First-principles data

Task: estimate the r2SCAN result for Hf5Sb4 (P63/mcm).
Answer: mean atomic volume 22 Å3/atom

Task: estimate the r2SCAN result for Cu3SbTe4 (I-42m).
Answer: shear elastic modulus 21 GPa and modulus of elasticity in tension 56 GPa

Q: What does r2SCAN give for BaGa4O7 (Pnma)?
A: The mean atomic volume is 14 Å3/atom.

Q: What does r2SCAN give for BaPd5Sn3 (Cmcm)?
A: The ΔHf is -0.6 eV atom⁻¹.

Task: estimate the HSE06 result for GeSiTe3 (P21/c).
Answer: calculated electronic band gap 1.0 eV

Q: What does HSE06 give for AgIn5S8 (F-43m)?
A: The calculated electronic band gap is 1.0 eV.
In the lab, AgIn5S8 (Fd-3m) shows a band gap of 1.8 eV (300 K).

Q: What does HSE06 give for HfSe2S (P21/m)?
A: The magnetization M is 0.0 μB/atom.

Task: estimate the r2SCAN result for MgPdF6 (Fm-3m).
Answer: magnetization M 0.0 μB/atom

Q: What does strained cells' levels (r2SCAN, without spin-orbit coupling) give for BaAu2SnS4 (I222)?
A: The deformation potential Ξ of the conduction band is 1.7 eV.

Q: What does HSE06 give for tetragonal SiS2?
A: The mean atomic volume is 23 Å3/atom.
Experimentally, SiS2 (I-42d) has a volume of 21.34 Å³/atom (diffraction).

Q: What does r2SCAN give for the Pd4Cu3 (10-1) surface (C2/m) (remark: perhaps lowered by a distortion)?
A: The surface energy γ is 1.6 J/m^2.

Task: estimate the r2SCAN+U result for the NiPdF6 (01-12) surface (R-3).
Answer: ionization energy 9.3 eV

Q: What does r2SCAN give for ZrPtGa (P-62c)?
A: The magnetization M is 0.0 μB/atom.

Q: What does Boltzmann equation in r2SCAN, with W's mass set to 96 give for ZnWN2 (P63/mmc) (temperature: 300, grain: 50, mass of: W, mass: 96.0)?
A: The orientationally averaged lattice thermal conductivity κ_lat with boundary scattering in 50 nm grains and the mass of one element changed (r²SCAN-BTE, T = 300 K) is 11.37 W/m·K.

Task: estimate the phonons alone in r2SCAN, at 300 K result for alpha-Zr (P63/mmc).
Answer: r2SCAN electron mean free path at 300 K, including any spin-orbit correction 3.9 nm and phonon-limited electrical resistivity at 300 K (r2SCAN, including any spin-orbit correction) 42.15 μΩ cm

Q: What does r2SCAN give for Na2ZnGeO4 (P2/m)?
A: The mean atomic volume is 10 Å3/atom.
In the lab, Na2ZnGeO4 (Pc) shows a volume of 13.26 Å³/atom (diffraction).

Q: What does r2SCAN give for CaCd2Se3 (Cc)?
A: The shear elastic modulus is 10 GPa and the modulus of elasticity in tension is 27 GPa.

Q: What does r2SCAN+U+rVV10 give for O1-NiO2?
A: The ΔHf is -0.7 eV atom⁻¹.

Q: What does r2SCAN, for the best-conducting or the mean polarisation give for TiW (Cmmm) (remark: above a zero of ε1 at 2.31 eV that is too damped to count)?
A: The lowest plasmon energy ħω_p (highest-conductivity or averaged polarization) is 10.36 eV.

Task: estimate the r2SCAN+U result for ilmenite-type MnTiO3.
Answer: Λ50 (r2SCAN+U phonon BTE, 300 K) 48.3 nm and four-phonon contribution to the total scattering rate of heat-carrying phonons at 300 K (BTE, r2SCAN+U) 6.5 %

Q: What does r2SCAN+U give for Mn3Pt34O40 (I4/mmm)?
A: The mass density is 12.53 g/cm3, the signed distance to the hull of all other phases (positive above) is 709 meV/atom and the electronic density of states at the Fermi level N(EF) is 0.44 per eV per atom.

Q: What does r2SCAN+rVV10 give for Ag3Nb7O19 (P63/m)?
A: The magnetization M is 0.0 μB/atom.

Q: What does r2SCAN give for the Sc3NiSi3 (20-1) surface (C2/m) (spin polarization neglected)?
A: The surface energy γ is 1.3 J/m^2.

Task: estimate the r2SCAN, with independent particles result for Y5N4 (P-3m1) (gap: HSE06, wavelength: 275, period: 100, width: 30, height: 150).
Answer: optical constant n of the film at a wavelength of 275 nm 2.28 and film extinction coefficient at 275 nm 1.15